Calculated properties

Within PET-MAD-S 1.6+D3(BJ) (machine-learned potential), α-BeO (-1.5% (11-20) biaxial strain) is found to have a mean atomic volume of 7 A^3/atom. In experiments on unstrained BeO (P63mc), the volume is 6.90 Å³/atom (diffraction).
Within r2SCAN+D3(BJ), monoclinic AgAsCO (P21/m) is found to have a mean atomic volume of 20 A^3/atom.
trigonal LaNaSe2 (P-3m1) was studied in DFT-PBEsol, where its mean atomic volume equals 29 A^3/atom.
Within DFT-r2SCAN, tetragonal Hg3La2Ca (P4/mmm) is found to have a mean atomic volume of 29 A^3/atom.
Within DFT-PBEsol, tetragonal ordered TiPtAuIn0.5Al0.5 (P-4m2) is found to have a mean atomic volume of 16 A^3/atom.
Within OFR2, Pb2CdSnSe4 (R3m) is found to have a mean atomic volume of 26 A^3/atom.
V2CoC (R3m) was studied in r2SCAN-L, where its mean atomic volume equals 11 A^3/atom.
tetragonal AgPF4 (P4/mmm) was studied in SevenNet-l3i5 (machine-learned potential), where its mean atomic volume equals 13 A^3/atom.
Within r2SCAN+D3(BJ)-ATM, tetragonal Rh2LaB2P (I4/mmm) is found to have a mean atomic volume of 15 A^3/atom.
beta-CsSiH3 was studied in DFT-r2SCAN, where its mean atomic volume equals 21 A^3/atom.
Within HISS, Rb2MoCl4Br2 (I4/mmm) is found to have a mean atomic volume of 31 A^3/atom.
triclinic ordered Ag2ZnSiSe1.5S2.5 (P1) (+3% uniaxial deformation along [100]) was studied in DFT-r2SCAN, where its mean atomic volume equals 22 A^3/atom.
Within DFT-PBEsol, monoclinic ZnCdMg4O6 (Pm) is found to have a mean atomic volume of 15 A^3/atom.
tetragonal AlGa4AgSe8 (P-42m) was studied in DFT (LDA), where its mean atomic volume equals 23 A^3/atom.
orthorhombic ordered K0.5Na0.5CaFBr2 (Amm2) was studied in DFT-PBEsol, where its mean atomic volume equals 27 A^3/atom.
Within r2SCAN+SOC, CdPb3Se3Te (R3m) is found to have a mean atomic volume of 33 A^3/atom.
rhombohedral ordered In0.5Al0.5TiSb2 (R3m) was studied in DFT-PBEsol, where its mean atomic volume equals 28 A^3/atom.
Within r2SCAN+D3(BJ)-ATM, monoclinic VTa3Zn6O16 (Cm) is found to have a mean atomic volume of 12 A^3/atom.
Within DFT-r2SCAN, tetragonal RhRuZr4 (P4/mmm) is found to have a mean atomic volume of 19 A^3/atom.
Ta4Mo3 (P6/mmm) was studied in DFT-HSE06, where its mean atomic volume equals 17 A^3/atom.
rhombohedral AuSr (R-3m) was studied in DFT-r2SCAN, where its mean atomic volume equals 36 A^3/atom. Experimentally, AuSr (P21/m) has a volume of 29.10 Å³/atom (diffraction).
Within HSE03+SOC, rhombohedral Sc2SiTe (R-3m) (+2% (10-10) biaxial strain) is found to have a mean atomic volume of 24 A^3/atom.
Within PET-MAD-S 1.6 (machine-learned potential), orthorhombic Pd2Ti (Fmmm) is found to have a mean atomic volume of 15 A^3/atom.
Within DFT-PBEsol, ZnTe (P6422) is found to have a mean atomic volume of 25 A^3/atom. In the lab, ZnTe (F-43m) shows a volume of 28.22 Å³/atom (diffraction).
Ge5SSeTe3 (Cm) (+2% biaxial strain in the (001) plane) was studied in PET-OMAD-S (machine-learned potential), where its mean atomic volume equals 25 A^3/atom.
rhombohedral AlCdAsSe (R3m) was studied in r2SCAN-L, where its mean atomic volume equals 26 A^3/atom.
Within DFT (LDA), tetragonal InCuPd2 (P4/mmm) is found to have a mean atomic volume of 14 A^3/atom.
Within HSE03, tetragonal TiHfSi (I4/mmm) is found to have a mean atomic volume of 17 A^3/atom.
Hf2ZrN (Immm) was studied in r2SCAN+SOC, where its mean atomic volume equals 18 A^3/atom.
V8Au (I4/mmm) (+2% biaxial strain in the (001) plane) was studied in DFT-PBEsol, where its mean atomic volume equals 14 A^3/atom.
Within r2SCAN+SOC, GaAl3AsSb3 (P3m1) (+1.2% uniaxial strain along [0001]) is found to have a mean atomic volume of 28 A^3/atom.
Within MACE-MPA-0 (machine-learned potential), Ca2Mg2Ag3AuZn2 (C2) is found to have a mean atomic volume of 22 A^3/atom.